First-principles data

PBE+U gives rhombohedral In<sub>6</sub>Cr<sub>2</sub>PtO<sub>8</sub> (R-3m) a highest spin magnetic moment among all atomic sites of 2.920 Bohr magnetons.
GGA-PBE predicts that cubic AuAgCd<sub>2</sub> (Fm-3m) (same cell size and shape as AuAgZn<sub>2</sub>) has an average nearest-neighbor distance ⟨d<sub>NN</sub>⟩ of 2.755 Å and a mean bond length between the Cd site and its 8 nearest neighbours of 2.755 Å.
PET-MAD-S 1.6 (machine-learned potential) predicts that CuAlMo2S8 (P2) has a volume per atom of 18.3 Å3/atom.
GGA-PBEsol gives monoclinic ordered Sc<sub>0.5</sub>In<sub>0.5</sub>N (C2/m) (under biaxial strain of +3% in the (001) plane) (remark: doubtful) a strain energy of 20.32 meV atom⁻¹.
GLLB-SC predicts that stishovite (SiO2) (P42/mnm) has a calculated bandgap of 8.97 eV. Measurements on it find an optical gap of 8.75 eV (single crystal, 290 K, optical absorption threshold).
r²SCAN gives tetragonal ordered K<sub>0.5</sub>Na<sub>1.5</sub>Ga<sub>3</sub> (I4mm) a volume per atom of 24.2 Å3/atom.
GGA-PBE gives Ga7PAs6 (R3m) (-3.6% biaxial strain in the (0001) plane) a CBM effective mass of 0.04 mₑ.
PET-OMat-S (machine-learned potential) predicts that wolframite-type ScTaO4 (P2/c) (-1% uniaxial strain along [100]) has a volume per atom of 11.9 Å3/atom.
GGA-PBE predicts that a nanosheet of ordered SbTa<sub>0.5</sub>Nb<sub>0.5</sub>Te<sub>4</sub> (remark: doubtful: it includes the strain energy of another functional's geometry) has a ΔH<sub>f</sub> of -0.09 eV per atom.
GGA-PBEsol predicts that trigonal chromium(III) telluride (Cr<sub>2</sub>Te<sub>3</sub>) (P-31c) (under biaxial strain of +1% in the (0001) plane) has an a-axis lattice constant of 6.830 Å, a lattice parameter c of 11.84 Å, a mass per unit volume of 6.761 g cm⁻³, an average nearest-neighbor distance ⟨d<sub>NN</sub>⟩ of 2.690 Å, a smallest first-neighbour distance of tellurium of 2.686 Å and a distance from tellurium to the furthest atom in its first coordination sphere of 2.752 Å. Measurements on unstrained Cr2Te3 (P-31c) find a density of 7 g/cm³. Measurements on unstrained Cr2Te3 (trigonal Cr2S3 type, P-31c) find a = 6.814, c = 12.073 Å (300 K, neutron diffraction).
SCAN gives orthorhombic ordered TaZr<sub>0.5</sub>Ti<sub>0.5</sub>O<sub>4</sub> (Pmm2) a net magnetic moment μ of 0.09 μ_B/atom.
GGA-PBE gives orthorhombic IrCuAl (Imma) (under an applied pressure of 12 GPa) a volume per atom of 13.7 Å3/atom.
r2SCAN+rVV10 gives orthorhombic GeHfO<sub>3</sub> (Amm2) (under an applied pressure of 3 GPa) a calculated minimum direct band gap of 3.322 eV.
TPSS predicts that spinel ZnNi<sub>2</sub>O<sub>4</sub> (without spin polarization) (remark: doubtful: it includes the strain energy of another functional's geometry) has an energy with respect to the ferromagnetically initialized state of 179.9 meV per Ni atom.
r²SCAN predicts that cubic Ni<sub>2</sub>CuSn (F-43m) (under an applied pressure of 3 GPa) has an electronic density of states near the Fermi level (within about 0.2 eV) of 0.519 states/eV per atom and an average v<sub>F</sub> of 6.568 10⁵ m/s.
r²SCAN predicts that trigonal HgBiS<sub>2</sub> (P3m1) has an electronic density of states near the Fermi level (within about 0.2 eV) of 0.412 states/eV per atom and an average v<sub>F</sub> of 4.403 10⁵ m/s.